DFT results

Formula, Symmetry, Case, Functional, Remark, Result, lab value
CdSiN2, "I-42d, no. 122", "biaxial ε∥ = -1.2%, (001) plane", r2SCAN, -, cell volume per atom 12 Å3/atom, -
BeAl2Se4, "I-4, no. 82", -, PBEsol, doubtful, hole eff. mass (directional harmonic avg.) 0.413 m_0, -
HfZrCr3Mo, "R3m, no. 160", -, r2SCAN, -, calculated bandgap 0.0 eV, -
LaRu2RhB2, "Cmmm, no. 65", using the YRu2RhB2 cell parameters, r2SCAN, -, average nearest-neighbor distance ⟨dNN⟩ 2.318 angstrom; ⟨d⟩ from the La site to its 20 NNs 3.127 angstrom, -
ordered CdS0.75Se0.25, "Cm, no. 8", -, PBEsol, doubtful, ε∞ (isotropic average) 6.640; polarization-averaged long-wavelength refractive index 2.577, "CdS0.75Se0.25 (alloy, P63mc): refractive index = 2.32 (film, transmission)"
Mg2BeHgZn2Te6, "C2, no. 5", under +2.25% shear between [100] and [010], LDA, -, calculated bandgap 1.1 eV, -
Li2YBiTe4, "P2/m, no. 10", -, PBEsol, -, lowest optical phonon frequency at Γ (imaginary shown as negative) 32.02 1/cm; ε∞ (isotropic average) 12.27; polarization-averaged long-wavelength refractive index 3.503, -
Mg2ZnO3, "I4/mmm, no. 139", uniaxial strain ∥ [110]: -1.2%, PBE0, -, calculated bandgap 5.0 eV, -
ZrV5O3, P31m, -, PBEsol, doubtful: the cell is unstable against strain in DFT, elastic modulus C11 242.7 GPa; elastic modulus C12 224.5 GPa; elastic modulus C13 182.5 GPa; elastic modulus C33 372.4 GPa; elastic modulus C44 -311.7 GPa, -
TiMoC, "P31m, no. 157", -, MS1, doubtful: it includes the strain energy of another functional's geometry, formation enthalpy -0.5 eV/atom, -
Sc4Nb3Se, "Cmmm, no. 65", -, HSE06, -, cell volume per atom 21 Å3/atom, -
PbSi5C6, "C222, no. 21", -, HLE16, -, electron effective mass m* 0.40 m_0, -
YW2B6, "P6/mmm, no. 191", -, PBEsol, -, lowest optical phonon frequency at Γ (imaginary shown as negative) 118.1 1/cm, -
BiMoN3, Cmcm, -3% biaxial strain in the (001) plane, LDA, -, cell volume per atom 13 Å3/atom, -
HgPb3STe3, R3m, -, LDA, -, formation enthalpy -0.1 eV/atom, -
Cs2TeO4, I4/mmm, -, PBEsol, doubtful: it relaxed to a cell whose proportions differ from the given one's by over 8%, elastic modulus C13 18.78 GPa; elastic modulus C33 35.59 GPa; elastic modulus C44 15.13 GPa; Poisson's ratio νH in the Hill approximation 0.215; longitudinal sound velocity vl (polycrystalline) 3.667 km/s; polycrystalline transverse sound velocity 2.210 km/s, -
VTi2SiC4, P3m1, -, r2SCAN, -, lowest optical phonon frequency at Γ (imaginary shown as negative) 96.14 1/cm, -
Ca4Sn2TeSe5, C2/m, -, r2SCANh, -, calculated smallest valence-to-conduction band gap at the same k-point 1.906 eV, -
TiIrMgAl, "F-43m, no. 216", -, HSE06, -, calculated smallest valence-to-conduction band gap at the same k-point 1.845 eV, -
Cr2Mn3Al, "P4/mmm, no. 123", +3% biaxial (001) strain at constant perpendicular cell length, r2SCAN, without LO-TO splitting, ω_max(Γ) 370 1/cm, -
InGa3As3Sb, Pm, -, LDA, doubtful: it includes the strain energy of another functional's geometry, formation enthalpy -0.2 eV/atom, -
InAl2As2Bi, Pm, -, SOGGA11, -, cell volume per atom 27 Å3/atom, -
ordered BaSe0.25Te0.75, "Cmmm, no. 65", -, N12, -, ε∞ (isotropic average) 5.767; polarization-averaged long-wavelength refractive index 2.401, -
fluorite CaF2, -, uniaxial strain ∥ [111]: -0.75%, PBEsol, -, cell volume per atom 13 Å3/atom, "unstrained CaF2 (Fm-3m): volume = 13.50 Å³/atom (100 K, diffraction)"